When Ti$_3$Al$_7$ (P$\bar{1}$) is calculated with r²SCAN, the length of lattice vector a is 3.894 Å, the unit cell dimension b is 5.636 Å and the cell length c is 7.497 Å.
We ran HSE06 on Cs$_3$Ag$_2$Cl$_3$Br$_2$ (I4/mmm) and found that its length of lattice vector a is 5.241 Å, its cell length c is 27.64 Å, its mass per unit volume is 3.853 g/cm^3, its ⟨d$_{NN}$⟩ is 3.016 Å and its average distance from Br to its 4 nearest neighbors is 2.812 Å.
We ran r²SCAN on Ba$_4$Ge$_2$O (P2$_1$/m) and found that its length of lattice vector a is 7.909 Å, its unit cell dimension b is 7.436 Å and its cell length c is 8.541 Å.
When KNa$_2$AsI$_6$ (R3) is calculated with r²SCAN, the length of lattice vector a is 7.969 Å and the cell length c is 21.80 Å.
We ran PBEsol on MoPtPdNi (P4mm) and found that its length of lattice vector a is 2.716 Å and its cell length c is 7.452 Å.
When gold substituting for palladium (AuPd) in L12 Pd$_3$Sn (1 out of 24) is calculated with r²SCAN, the length of lattice vector a is 4.009 Å, the average distance from the dopant site to its 12 nearest neighbors is 2.856 Å and the change in average atomic volume is 0.489 %.
We ran HSE06 on Na substituting for Si (site 2 of 3) in orthorhombic BaSi2 (Pnma) (1 in 16) and found that its length of lattice vector a is 9.092 Å, its unit cell dimension b is 6.800 Å, its cell length c is 11.45 Å, its average distance from the dopant site to its 3 nearest neighbors is 2.977 Å and its change in average atomic volume is 0.994 %.
We ran r²SCAN on C substituting for B in Ta2CrB2 (P4/mbm) (1 in 12) and found that its length of lattice vector a is 5.896 Å, its cell length c is 3.225 Å, its mean distance between the dopant and the closest atom is 1.820 Å and its change in average atomic volume is -0.597 %.
When iron substituting for beryllium (FeBe) in β-beryllium oxide (1 out of 16) is calculated with r²SCAN, the length of lattice vector a is 4.671 Å, the cell length c is 2.736 Å, the average distance from the dopant site to its 4 nearest neighbors is 1.931 Å and the change in average atomic volume is 4.474 %.
We ran r²SCAN on tellurium substituting for selenium (TeSe) (site 2 of 2) in a sheet of ordered PtS$_{0.5}$Se$_{1.5}$ (1 out of 12) and found that its length of lattice vector a is 6.364 Å, its unit cell dimension b is 7.345 Å, its thickness between the outermost atoms is 2.949 Å, its average distance from the dopant site to its 3 nearest neighbors is 2.643 Å and its relative variation of the area per atom is 0.840 %.
We ran HSE06 on antimony substituting for bismuth (SbBi) in rhombohedral BiAlO$_3$ (dopant: Sb, 7.14%) and found that its length of lattice vector a is 5.368 Å, its cell length c is 13.41 Å, its average distance from the dopant site to its 6 nearest neighbors is 2.371 Å and its change in average atomic volume is 0.334 %.
We ran r²SCAN on chlorine substituting for tellurium (ClTe) (site 5 of 5) in ordered ZnSe$_{0.375}$Te$_{0.625}$ (P3m1) (1 out of 15) and found that its length of lattice vector a is 4.209 Å, its cell length c is 27.58 Å, its average distance from the dopant site to its 4 nearest neighbors is 2.738 Å and its change in average atomic volume is 0.258 %.
We ran r²SCAN on TaW$_2$CN$_2$ (P3m1) and found that its length of lattice vector a is 2.918 Å and its cell length c is 8.586 Å.
We ran r²SCAN on rhodium germanide (Pnma) and found that its length of lattice vector a is 5.658 Å, its unit cell dimension b is 3.328 Å, its cell length c is 6.424 Å, its mass per unit volume is 9.638 g/cm^3, its ⟨d$_{NN}$⟩ is 2.475 Å and its shortest interatomic distance d$_{min}$ is 2.475 Å. In the lab, it shows a = 5.704, b = 3.215, c = 6.504 Å (orthorhombic MnP-type, Pnma setting, single crystal X-ray diffraction, on the paper's own axes) and a density of 9.7 g/cm³ (orthorhombic).
When Ti$_4$C$_2$PSe (P$\bar{6}$m2) is calculated with r²SCAN, the length of lattice vector a is 3.227 Å and the cell length c is 11.54 Å.
When a sheet of LiSnBr3 is calculated with r²SCAN, the length of lattice vector a is 4.299 Å, the unit cell dimension b is 6.713 Å and the thickness between the outermost atoms is 8.318 Å.
When Au substituting for Ag in Ag2CO3 (P21/m) (1 in 12) is calculated with r²SCAN, the length of lattice vector a is 3.171 Å, the unit cell dimension b is 9.651 Å, the cell length c is 4.969 Å and the change in average atomic volume is 1.020 %.
When zinc substituting for indium (ZnIn) in Ag$_2$In$_2$SSe$_3$ (C2) (1 out of 8) is calculated with r²SCAN, the length of lattice vector a is 13.06 Å, the unit cell dimension b is 6.081 Å, the cell length c is 6.032 Å, the average distance from the dopant site to its 4 nearest neighbors is 2.427 Å and the change in average atomic volume is -1.854 %.
When Rb2Po3 (Cc) is calculated with PBEsol, the length of lattice vector a is 8.604 Å, the unit cell dimension b is 11.69 Å and the cell length c is 8.399 Å.
We ran r²SCAN on Ag substituting for Pt in SrMg2PtSi (I4mm) (1 in 5) and found that its length of lattice vector a is 4.459 Å, its cell length c is 11.28 Å, its mean distance between the dopant and the closest atom is 2.507 Å and its change in average atomic volume is 1.205 %.
When aluminum substituting for manganese (AlMn) (4-fold site) in CuMn$_5$S$_8$ (I$\bar{4}$m2) (1 out of 10) is calculated with PBEsol, the length of lattice vector a is 6.761 Å, the cell length c is 9.561 Å, the average distance from the dopant site to its 4 nearest neighbors is 2.253 Å and the change in average atomic volume is 0.732 %.
We ran r²SCAN on Ta$_5$Ti$_2$C$_7$ (R$\bar{3}$m) and found that its length of lattice vector a is 3.133 Å and its cell length c is 53.63 Å.
We ran r²SCAN+D3(BJ) on Ta$_2$Pt$_3$S$_2$Se$_8$ (C2/m) and found that its length of lattice vector a is 22.23 Å, its unit cell dimension b is 3.586 Å, its cell length c is 8.368 Å, its mass per unit volume is 8.505 g/cm^3, its ⟨d$_{NN}$⟩ is 2.484 Å and its conventional-cell β is 105.9 °.
When aluminum substituting for tin (AlSn) in In$_2$SnBi$_2$ (C2/m) (dopant: Al, 12.5%) is calculated with PBEsol (remark: doubtful: the cells may differ in a second way, such as a distortion that only some of them made, so their differences needn't come from the stated change), the length of lattice vector a is 9.525 Å, the unit cell dimension b is 5.500 Å, the cell length c is 11.22 Å and the change in average atomic volume is -0.291 %.